First-principles data

* W2SeTe3 [P3m1], +1.2% biaxial strain in the (0001) plane: rVV10 volume 25.7 Å³ per atom
* PbBiFeTiO₆ [Imm2, orthorhombic], +2% equibiaxial strain in (001): PET-OMat-S (machine-learned potential) volume 14.0 Å³ per atom
* FeCr₂Se₄ [C2/m, monoclinic], +1.5% equibiaxial strain in (010): MACE-MPA-0 (machine-learned potential) volume 19.6 Å³ per atom
* tungsten(IV) oxide [P6₃/mmc, hexagonal]: rev-vdW-DF2 volume 11.4 Å³ per atom [lab value: WO2 (P21/c): volume = 11.09 Å³/atom (diffraction)]
* Co₂RuSi₆ [Immm, orthorhombic]: MACE-MPA-0 (machine-learned potential) (remark: doubtful: it relaxed to a cell whose proportions differ from the given one's by over 8%) volume 13.6 Å³ per atom
* RhPt [R3̄m, rhombohedral]: PBE volume 14.8 Å³ per atom
* hexagonal Gd2O3 [P-3m1]: rigid-ion Morse (force field) volume 14.9 Å³ per atom [lab value: Gd2O3 (Ia-3): volume = 15.70 Å³/atom (diffraction)]
* GeSiC [P3m1]: PET-MAD-S 1.6 (machine-learned potential) volume 16.2 Å³ per atom
* NiRu2 [I4/mmm]: PBEsol volume 12.5 Å³ per atom
* Hf₃Co₂Si₃ [Cmcm, orthorhombic], -1% equibiaxial strain in (001): PET-MAD-S 1.6 (machine-learned potential) volume 14.7 Å³ per atom
* GeSc2Se2Te2 [I-4m2]: SevenNet-l3i5 (machine-learned potential) volume 26.7 Å³ per atom
* B2 caesium iodide: MACE-MPA-0 (machine-learned potential) volume 51.2 Å³ per atom [lab value: volume = 47.62 Å³/atom (diffraction)]
* cubic Laves phase ScCo₂: PBE (remark: doubtful) volume 13.6 Å³ per atom [lab value: volume = 13.63 Å³/atom (diffraction)]
* InAlPBi [Pmm2]: r²SCAN volume 28.6 Å³ per atom
* KLaZr₂O₆ [I4̄2m, tetragonal], +1.6% equibiaxial strain in (001): PBE volume 14.4 Å³ per atom
* Nb₄CN₃ [P3m1, trigonal], -0.75% equibiaxial strain in (0001): PET-MAD-S 1.6 (machine-learned potential) volume 13.4 Å³ per atom
* 2H-WSSe [P6₃mc, hexagonal], under 1 GPa: rev-vdW-DF2 volume 18.8 Å³ per atom
* GeSiO4 [P321], at 6 GPa: SevenNet-l3i5 (machine-learned potential) volume 15.2 Å³ per atom
* PbMgSSe [Pmm2, orthorhombic]: r²SCAN volume 30.4 Å³ per atom
* LaSb2 [Cmce], -2.4% biaxial strain in the (001) plane: PBEsol volume 28.9 Å³ per atom
* Ta₂Nb₂CN₃ [P6̄m2, hexagonal], -0.8% equibiaxial strain in (0001): SevenNet-l3i5 (machine-learned potential) volume 11.1 Å³ per atom
* YScSb₄ [Amm2, orthorhombic], -3.6% equibiaxial strain in (100): PBE volume 25.8 Å³ per atom
* Pd4GeSi [C2/m], -2.4% biaxial strain in the (001) plane: PBEsol volume 15.4 Å³ per atom
* nickelous oxide [R3̄m, rhombohedral]: PBE volume 9.2 Å³ per atom [lab value: NiO (Fm-3m): volume = 9.12 Å³/atom (diffraction)]